- rocksalt MgS, -3% strain applied along the [110] axis: SevenNet-0 (machine-learned potential) volume 17.6 Å³ per atom [expt.: unstrained MgS (Fm-3m): volume = 17.61 Å³/atom (diffraction)]
- CaSiF₆ (space group Fm-3m, No. 225): vdW-DF-C09 volume 15.3 Å³ per atom
- ordered In₀.₅Al₀.₅N (space group R-3m, No. 166): GGA-PBEsol volume 10.4 Å³ per atom
- CoNiSn₂ (space group P4/mmm, No. 123): LDA volume 14.8 Å³ per atom
- GaBAs₂ (space group R3m, No. 160), (0001) in-plane biaxial strain of -0.75%: LAK volume 18.6 Å³ per atom
- TaRuN (space group P4/nmm, No. 129): PET-OMAD-S (machine-learned potential) volume 11.8 Å³ per atom
- NbP (space group I4₁md, No. 109): LDA volume 15.3 Å³ per atom
- AgAl (space group P2₁3, No. 198): optB86b-vdW volume 16.7 Å³ per atom [expt.: AgAl (R-3m): volume = 17.18 Å³/atom (diffraction)]
- hexagonal InN: PBE+SOC volume 16.1 Å³ per atom [expt.: volume = 15.39 Å³/atom (diffraction)]
- cubic BAs: GFN1-xTB (tight binding) volume 13.1 Å³ per atom [expt.: volume = 13.63 Å³/atom (diffraction)]
- scheelite-type NaO₄I (space group I4₁/a, No. 88): r²SCAN (remark: doubtful) volume 13.8 Å³ per atom [expt.: volume = 14.18 Å³/atom (diffraction)]
- ilmenite-type MgGeO₃, at a pressure of 4 GPa: rigid-ion Morse (force field) volume 9.7 Å³ per atom [expt.: MgGeO3 (R-3) at ambient pressure: volume = 9.67 Å³/atom (diffraction)]
- KO3Cl phase II (space group R3m): PBE+D3 volume 15.9 Å³ per atom [expt.: KO3Cl (P21/m): volume = 17.05 Å³/atom (diffraction)]
- rocksalt PbS: LDA volume 24.9 Å³ per atom [expt.: volume = 25.86 Å³/atom (120 K, diffraction)]
- rock-salt CaSe (space group Fm-3m): r2SCAN+rVV10 volume 25.9 Å³ per atom
- HgTe (space group F-43m, No. 216): PET-OMAD-S+D3(BJ) (machine-learned potential) volume 33.4 Å³ per atom [expt.: volume = 33.50 Å³/atom (diffraction)]
- AlNbC₂ (space group P3m1, No. 156): PET-OMat-S (machine-learned potential) (remark: doubtful) volume 12.5 Å³ per atom
- B1 BaS, at a pressure of 6 GPa: WC volume 28.8 Å³ per atom [expt.: BaS (Fm-3m) at ambient pressure: volume = 32.58 Å³/atom (diffraction)]
- alpha-GeTe (space group R3m, No. 160), (0001) in-plane biaxial strain of -2%: GGA-PBE volume 27.9 Å³ per atom [expt.: unstrained GeTe (Fm-3m): volume = 26.81 Å³/atom (diffraction)]
- rocksalt CaS (space group Fm-3m, No. 225), at a pressure of 1 GPa: PBE+D3(BJ) volume 22.0 Å³ per atom [expt.: CaS (Fm-3m) at ambient pressure: volume = 23.03 Å³/atom (diffraction)]
- rocksalt NbC (space group Fm-3m, No. 225): GGA-PBE volume 11.2 Å³ per atom [expt.: volume = 11.16 Å³/atom (diffraction)]
- BeZnSeTe (space group P3m1), -1% biaxial strain in the (0001) plane: GGA-PBEsol volume 21.8 Å³ per atom
- TiSiC₂ (space group P-4m2, No. 115): AM05 volume 11.7 Å³ per atom
- ScAlN2 (space group R-3m), -0.8% biaxial strain in the (0001) plane: AM05 volume 9.6 Å³ per atom